Volume: calculated and measured

### Na10YbSn12 (I-43m)
| source | value | notes |
|---|---|---|
| measured | 30.35 Å³/atom | diffraction |
| r²SCAN | 30.5 Å³/atom | calculated |

### PtF4 (Fdd2)
| source | value | notes |
|---|---|---|
| measured | 12.71 Å³/atom | 293 K, diffraction |
| GGA-PBEsol | 12.85 Å³/atom | calculated |
| GGA-PBE | 13.74 Å³/atom | calculated |
| r²SCAN | 12.74 Å³/atom | calculated |

### FeO (R-3m)
| source | value | notes |
|---|---|---|
| measured | 10.07 Å³/atom | 8 K, diffraction |
| GGA-PBEsol | 9.237 Å³/atom | calculated |
| r²SCANh | 9.9 Å³/atom | calculated |

### CaGeO3 wollastonite
| source | value | notes |
|---|---|---|
| measured | 14.31 Å³/atom | diffraction |
| GGA-PBEsol | 14.44 Å³/atom | calculated |
| r²SCAN | 14.47 Å³/atom | calculated |
| HSE | 14.58 Å³/atom | calculated |

### Na10CaSn12 (I-43m)
| source | value | notes |
|---|---|---|
| measured | 30.42 Å³/atom | 293 K, diffraction |
| r²SCAN+rVV10 | 30.1 Å³/atom | calculated |
| r²SCAN | 30.63 Å³/atom | calculated |

### KNO2 (Cm)
| source | value | notes |
|---|---|---|
| measured | 18.41 Å³/atom | diffraction |
| HSE | 19 Å³/atom | calculated |
| DFT-LDA | 16.7 Å³/atom | calculated |
| GGA-PBEsol | 18.42 Å³/atom | calculated |

### Heusler Fe2MnSi
| source | value | notes |
|---|---|---|
| measured | 10.92 Å³/atom | diffraction |
| r²SCAN | 10.8 Å³/atom | calculated |
| GGA-PBE | 10.92 Å³/atom | calculated |
| HSE | 12.98 Å³/atom | calculated |

### NaBF4 (Cmcm)
| source | value | notes |
|---|---|---|
| measured | 12.11 Å³/atom | diffraction |
| GGA-PBE | 13.86 Å³/atom | calculated |